Compound	Symmetry	Case	Theory	Remark	Result	measured
β-KBiSe$_2$	-	-	HSE06 hybrid DFT	-	unit-cell edge length a 4.274 Å; length of lattice vector c 23.123 Å	a = 4.264, c = 23.029 Å (298 K, diffraction)
Dy$_4$GaSbS$_9$	Aea2	geometry: r2SCAN	DD-RSH-CAM	4f levels left out	calculated E$_g$ (direct) 3.41 eV	band gap = 2.58 eV (orthorhombic)
thorium oxytelluride	P4/nmm	geometry: r2SCAN	mBJ	it relaxed far from the starting structure	calculated electronic band gap 1.14 eV	optical gap = 1.45 eV (at an unstated temperature, by optical absorption, on a single crystal)
C15 ZrCr2	Fd-3m	-	optB88-vdW	-	compression modulus 184 GPa	bulk modulus = 162 GPa (C15)